Calculated properties

Crystal  Space group  System  Theory  Computed smallest direct gap [eV]  observed
GaAs  -  -  PBE+D3  0.311  band gap = 1.4 eV (300 K)
cubic LaAlO3  Pm-3m, cubic  +4.5% biaxial strain in the (111) plane  HSE06  4.613  unstrained LaAlO3 (R-3c): band gap = 5.6 eV (single crystal, optical measurement)
orthorhombic Sc2In3Al3N8  Cmm2, orthorhombic  +0.75% shear strain between [100] and [001]  HSE06  2.627  -
trigonal Al3AsSb2  P3m1, trigonal  +3% shear strain between [0001] and [1-100]  GW (G0W0@LDA)  0.722  -
rhombohedral Cd2TiGeO6  R3, rhombohedral  -  HSE06  3.883  -
orthorhombic WMo3S8  Imm2, orthorhombic  -  PBEsol  1.492  -
tetragonal LuTaO4  P-4m2, tetragonal  -  PBE  2.704  -
Bi2Te3  R-3m  -  HSE06  0.575  smallest direct gap = 0.18 eV
orthorhombic Mg3SeTe2  Imm2, orthorhombic  -  HSEsol  2.910  -
tetragonal In3PAs2  I-4m2, tetragonal  -  HSE06  0.740  In3PAs2 (alloy, F-43m): band gap = 0.7 eV (0 K, transmission edge and photoluminescence)
tetragonal HfSF2  P4/mmm, tetragonal  -  r2SCAN  2.008  -
trigonal MgCd2SSe2  P-3m1, trigonal  on the lattice of MgPb2SSe2  r2SCANh  1.270  -
monoclinic ZnCdIn4Se8  C2, monoclinic  -0.5% uniaxial strain along [001]  HSE06@PBE  1.729  -
TiSnS4  -  two-dimensional crystal, +1.2% biaxial strain in its plane  HSEsol  1.504  -
Al2NP  Cm  -  PBE  0.617  -
anatase HfO2  -  -  r2SCAN+D3(BJ)  5.283  HfO2 (monoclinic, P21/c): smallest direct gap = 5.61 eV (powder, 300 K, diffuse reflectance)
SnSi4C5  I-4  -  MS2  2.382  -
Na3LiZn2S4  Imm2  at 5 GPa  LDA  1.586  -
trigonal CaMg2Sb2  P-3m1, trigonal  +1.5% biaxial strain in the (0001) plane  HSE06@PBE  1.661  -
monoclinic Sc2GeHfO7  Cm, monoclinic  -  PBEsol  4.513  -
monoclinic Mg7ZnO8  P2/m, monoclinic  +3% biaxial strain in the (010) plane  HSE06@PBE  4.968  -
InN  -  -  PBE0  1.212  band gap = 0.7 eV (photoluminescence)
GeSi3  C2/m  at 1 GPa  HSE06@PBE  1.431  -
GaAlN2  R3m  -  RPBE  2.566  -